DFT results

Compound & Space group & Case & Theory & Remark & Result & experiment \\
\hline
NaCl-type HgS & - & - & r2SCAN & - & D(E) averaged from about 0.2 eV below to about 0.2 eV above E_F 0.405 states/eV per atom; mean Fermi velocity ⟨v_F⟩ 5.141 10⁵ m/s & - \\
Mn3FePdNi3 & P4mm, tetragonal & - & MACE-MPA-0 (machine-learned potential) & doubtful: it relaxed to a cell whose proportions differ from the given one's by over 8% & B_0 156 GPa & - \\
ZnYGaSe2Te2 & C2, monoclinic & - & PBEsol & - & v_t (polycrystal) 1.907 km s⁻¹; elastic-constant Debye temperature T_D 207.5 K & - \\
Na2AgAuTe2 & P-6m2, hexagonal & - & HSE03 & - & calculated electronic band gap 0.00 eV & - \\
cubic KNbO3 & - & +3% uniaxial strain parallel to [001] & PET-OMAD-S (machine-learned potential) & - & volume 13.0 Å3/atom & unstrained KNbO3 (P4mm): volume = 12.98 Å³/atom (diffraction) \\
In3As2Sb & P-3m1 & -2.4% uniaxial strain along [0001] & r2SCAN & - & D(E) averaged from about 0.2 eV below to about 0.2 eV above E_F 0.446 states/eV per atom; strain energy 2.953 meV/atom; uniaxial stress (tension positive) -1.371 GPa & - \\
Sc2Al2GaN5 & R-3m & - & PBEsol & - & average electron effective mass 0.46 m₀ & - \\
Cu2ScAlO4 & R-3m, rhombohedral & - & rigid-ion Morse (force field) & - & volume 11.3 Å3/atom & - \\
WSBr2I2 & P1 & - & HSE06 & - & calculated lowest direct bandgap 1.412 eV; directional harmonic mean hole mass ⟨1/m_h*⟩⁻¹ 3.705 m₀ & - \\
WFe3Ni4 & I4/mmm, tetragonal & - & MACE-MPA-0 (machine-learned potential) & - & lowest zone-center optical phonon frequency (negative if imaginary) 122.8 cm^-1 & - \\
VSe & Cmcm, orthorhombic & - & HSE06 & - & net magnetization 0.00 μ_B/atom & - \\
Li2ZnBr2I2 & P1, triclinic & +1% uniaxial strain parallel to [010] & MACE-MPA-0 (machine-learned potential) & - & volume 33.0 Å3/atom & - \\
PdSnBi & R-3m & - & r²SCAN+rVV10 & doubtful: it includes the strain energy of another functional's geometry & E_form -0.27 eV atom⁻¹ & - \\
ordered In0.25Al0.75P0.75Sb0.25 & Pmm2, orthorhombic & +2% uniaxial strain parallel to [001] & rSCAN & - & strain energy 2.170 meV/atom; uniaxial stress (tension positive) 1.541 GPa & - \\
Ba2Cd4InSi3 & P-4m2 & - & r2SCAN & - & volume 25.3 Å3/atom & - \\
Sc2Rh4ZnAl & R-3m, rhombohedral & in the Sc2Rh4ZnSn lattice & HSE06 & - & calculated electronic band gap 0.00 eV & - \\